DFT results

We ran MACE-MPA-0 (machine-learned potential) on YSc2InN4 [P4mm] (at 7.5 GPa) and found that its V/N is 12 Å³/atom.

We ran DFT (r2SCAN) on NbO [Pm-3m] (+1% biaxial strain in the (001) plane) and found that its average DOS within approximately ±0.2 eV of the Fermi level is 0.341 states/eV per atom, its total energy per atom referenced to zero strain is 4.683 meV atom⁻¹ and its mean in-plane stress σ∥ (positive = tensile) is 5.899 GPa.

When YPb2TaO6 [Amm2] (+3% uniaxial strain along [010]) is calculated with DFT (PBE), the maximum first-shell Y–neighbour separation r_max is 2.388 Å and the average lateral strain is -0.631 %.

We ran PET-MAD-S 1.6 (machine-learned potential) on ZrMoN2 [P-3m1] (under biaxial strain of +1.5% in the (11-20) plane) and found that its total energy per atom referenced to zero strain is 7.721 meV atom⁻¹ and its mean in-plane stress σ∥ (positive = tensile) is 7.436 GPa.

We ran CHGNet 0.3.0+D3(BJ) (machine-learned potential) on CdSnO2 [P4mm] (at 2 GPa) (remark: doubtful: it relaxed to a cell whose proportions differ from the given one's by over 8%; without LO-TO splitting) and found that its highest phonon wavenumber at q = 0 (without LO–TO splitting) is 359 cm-1.

When Al4NbC4 [P-3m1] is calculated with DFT (PBE), the average DOS within approximately ±0.4 eV of the Fermi level is 0.137 states/eV per atom.

When PbSnBr6 [R3] is calculated with PET-OMat-S+D3(BJ) (machine-learned potential), the formation enthalpy is -1.0 eV per atom.

We ran DFT (PBEsol) on Hf3Al3C5 [P63/mmc] (under biaxial strain of +0.5% in the (0001) plane) and found that its V/N is 12 Å³/atom.

We ran DFT (LDA) on ZrSnS2Se2 [P3m1] and found that its computed bandgap energy is 0.3 eV.

We ran DFT (r2SCAN) on AlGaO3 [Pnma] and found that its density is 5.182 g cm⁻³, its average nearest-neighbour interatomic distance is 1.830 Å, its a-axis length is 4.925 Å, its length of lattice vector b is 7.704 Å, its c-axis lattice parameter is 4.888 Å and its avg. NN distance at the Al site (6 neighbors) is 2.097 Å.

When Mg3CdZn2O6 [Cm] (under biaxial strain of -1.2% in the (001) plane) is calculated with PBEsol+D3, the V/N is 12 Å³/atom.

When Ga4Al3As7 [Cm] is calculated with DFT (LDA), the a-axis length is 13.21 Å, the length of lattice vector b is 3.989 Å, the c-axis lattice parameter is 11.94 Å, the density is 4.692 g cm⁻³, the average nearest-neighbour interatomic distance is 2.438 Å and the conventional-cell β is 95.71 °.

We ran rigid-ion Morse (force field) on akimotoite (magnesium metasilicate) [R-3] (uniaxial strain ε = +2% along [0001]) (remark: without LO-TO splitting) and found that its highest phonon wavenumber at q = 0 (without LO–TO splitting) is 902 cm-1. Experiment gives unstrained MgSiO3 (R-3) a highest zone-centre phonon of 802 cm⁻¹ (powder, 293 K, Raman spectroscopy).

When ordered TiTaSi1.5Ge0.5 [Pmm2] is calculated with DFT (PBE), the a-axis length is 3.596 Å, the length of lattice vector b is 4.603 Å, the c-axis lattice parameter is 7.542 Å, the density is 8.173 g cm⁻³, the average nearest-neighbour interatomic distance is 2.578 Å and the d_min(Ge–first shell) is 2.630 Å.

When MnMoN2 [P-6m2] (at 6 GPa) is calculated with HSEsol, the maximum atom-resolved spin moment is 2.978 μB.

We ran GW (G0W0 from PBE) on GeSi5 [P3m1] and found that its computed bandgap energy is 1.0 eV.

We ran DFT (PBEsol) on LiBi2NbO6 [Pm] (+3% biaxial strain in the (010) plane, other dimensions held) and found that its average nearest-neighbour interatomic distance is 2.031 Å, its d_min(Li–first shell) is 1.974 Å and its maximum first-shell Li–neighbour separation r_max is 2.176 Å.

When Hf2TiSiO8 [I-4m2] (sheared by +1.2% between the [110] and [001] axes) is calculated with hybrid DFT (HSE06), the computed minimum direct band gap is 5.549 eV.

When elemental silver [R-3m] is calculated with DFT (r2SCAN), the average DOS within approximately ±0.2 eV of the Fermi level is 0.265 states/eV per atom and the ⟨vF⟩ is 14.01 10⁵ m/s.

We ran MACE-MPA-0 (machine-learned potential) on hafnium oxysulfide [P213] and found that its V/N is 15 Å³/atom.

When Ga2AlP2N [P3m1] is calculated with PET-OMat-S (machine-learned potential), the compression modulus is 89 GPa.

We ran mBJ on rhombohedral BFO (under biaxial strain of +3.6% in the (0001) plane) and found that its magnetic moment is 0.0 μB per atom. When BiFeO3 (perovskite) is measured, the saturation moment per atom is 0.01 μB (in a saturating field, 5 K, weak ferromagnetism of canted antiferromagnet, epitaxial film, SQUID magnetometry).

When TiGeO4 [Cmmm] (under biaxial strain of -1% in the (100) plane) is calculated with DFT (PBE), the maximum first-shell Ti–neighbour separation r_max is 1.991 Å and the lattice strain perpendicular to the (100) planes is 0.395 %.

We ran mBJ on ordered AlAs0.5Sb0.5 [P-4m2] and found that its electron effective mass m* is 0.22 mₑ.